When Br (Cmce) is measured, the volume is 32.57 Å³/atom (123 K, diffraction). With r2SCAN+D3(BJ), we obtain for orthorhombic Br (Immm, No. 71) a volume of 29.6 Å³/atom.
Calculations on orthorhombic Y4SiPTeSe (Imma, No. 74) (C2/m-ordered, unlike-pair fraction 100%) with SevenNet-0 (machine-learned potential) yield a volume of 25.7 Å³/atom.
With r2SCAN+D3(BJ), we obtain for trigonal TiSn2NbSe8 (titanium tin niobium selenide) (P3m1, No. 156) an elastic constant C33 of 36.48 GPa, an elastic constant C44 of 10.59 GPa and a Poisson's ratio (Hill average) of 0.236.
Calculations on tetragonal CsRbOsCl4Br2 (I-4m2, No. 119) with PET-OMat-S (machine-learned potential) yield a shear modulus (Hill average) of 5.24 GPa, a Young's modulus (Hill average) of 13.09 GPa, an elastic constant C11 of 16.24 GPa, an elastic constant C12 of 5.11 GPa, an elastic constant C13 of 5.64 GPa and an elastic constant C33 of 13.30 GPa.
Calculations on monoclinic ordered In0.25Al0.75P0.5Sb0.25As0.25 (Cm, No. 8) (under biaxial strain of +1% in the (100) plane) with PBEsol yield a volume of 24.5 Å³/atom.
Calculations on tetragonal intermetallic TiNi6Ga (P4/mmm, No. 123) with PBEsol yield a volume of 11.1 Å³/atom.
Calculations on monoclinic ordered Ba0.25Ca0.75GeO3 (Pm, No. 6) with PBEsol yield a volume of 10.9 Å³/atom.
Calculations on Pu2SOF2 (P-4m2) with HSE06 (remark: doubtful) yield a theoretical band gap of 2.58 eV.